DFT results

We ran DFT (LDA) on a neutral Se-on-Tl antisite in Ni2TlSe2 (I4/mmm) (25-atom cell) and found that its average DOS within approximately ±0.4 eV of the Fermi level is 0.918 states/eV per atom.
When InAlP2 (P-4m2) is calculated with HSE06@PBE, the calculated width of the largest electronic gap close to EF is 2.259 eV and the calculated ε(lowest unoccupied) − ε(highest occupied) is 2.259 eV. Experimentally, Al0.5In0.5P (alloy, F-43m) has a smallest direct gap of 2.69 eV (film, 5 K).
When a neutral H vacancy (site 3 of 5) in InNH5OF4 (P-1) (24-atom cell) is calculated with DFT (r2SCAN) (remark: doubtful), the highest spin magnetic moment among all atomic sites is 0.644 μB.
When a (001)-oriented surface of intermetallic RhPt2Pd8 (C2/m, No. 12) (5.9 Å slab) is calculated with DFT-PBEsol, the electron work function is 5.12 eV.
We ran DFT (r2SCAN) on a magnesium-on-titanium substitution (Mg_Ti) in intermetallic TiWMn4 (F-43m, No. 216) (substituted fraction x = 1/4) and found that its average DOS within approximately ±0.4 eV of the Fermi level is 1.268 states/eV per atom.
When a (110)-oriented surface of CaScSe2 (calcium scandium selenide) (P4/mmm, No. 123) (11.2 Å slab) is calculated with DFT-PBEsol, the electron work function is 2.71 eV.
We ran PET-OMAD-S (machine-learned potential) on Cu2HgSiS2Se2 (Fmm2, No. 42) and found that its GH is 24.12 GPa, its Young's modulus E in the Hill approximation is 65.09 GPa, its Voigt-Reuss-Hill Poisson ratio ν_VRH is 0.349, its longitudinal sound velocity vl (polycrystalline) is 4.201 km s⁻¹, its polycrystalline shear wave velocity is 2.022 km s⁻¹ and its θD from the mean sound velocity is 248.0 K.
We ran PET-OMat-S (machine-learned potential) on IrCo4Pt (P-3m1) and found that its softest optical mode frequency at q = 0 (negative if unstable) is 50.19 cm⁻¹.
When the (10-10) surface of Zr2CoGa3 (P63/mmc) (13.5 Å film) is calculated with hybrid DFT (HSE06), the calculated energy gap is 0.00 eV.
We ran MACE-MPA-0 (machine-learned potential) on Cd substituting for Ag in Au2AgSn (P4/mmm) (1 in 8) and found that its ΔE_sub is -0.10 eV.
When a (11-20)-oriented surface of NbV2C2 (niobium vanadium carbide) (R-3m, No. 166) (6.0 Å slab) is calculated with DFT-PBEsol, the average DOS within approximately ±0.2 eV of the Fermi level is 0.820 states/eV per atom.
When a (001)-oriented surface of Ca2MgO3 (calcium magnesium oxide) (Immm, No. 71) (19.5 Å slab) is calculated with DFT-PBEsol, the electron affinity (EA) is 1.19 eV.
We ran DFT-PBEsol on a (110)-oriented surface of Ba2As (barium arsenide) (Fm-3m, No. 225) (10.9 Å slab) and found that its electron work function is 2.37 eV.
We ran DFT (r2SCAN) on a (11-20)-oriented surface of intermetallic InSnBi (P3m1, No. 156) (6.8 Å slab) and found that its surface energy σ is 0.21 J m-2.
When MnAg3Se4 (manganese silver selenide) (I-42m, No. 121) is calculated with DFT-PBEsol, the polycrystalline shear wave velocity is 1.027 km s⁻¹ and the θD from the mean sound velocity is 121.1 K.
We ran BEEF-vdW on a neutral nitrogen vacancy (V_N) (site 5 of 5) in Ga3Al3N5P (Pm, No. 6) (24-atom cell, chemical potentials of the pure elements) and found that its ΔEf is 3.68 eV.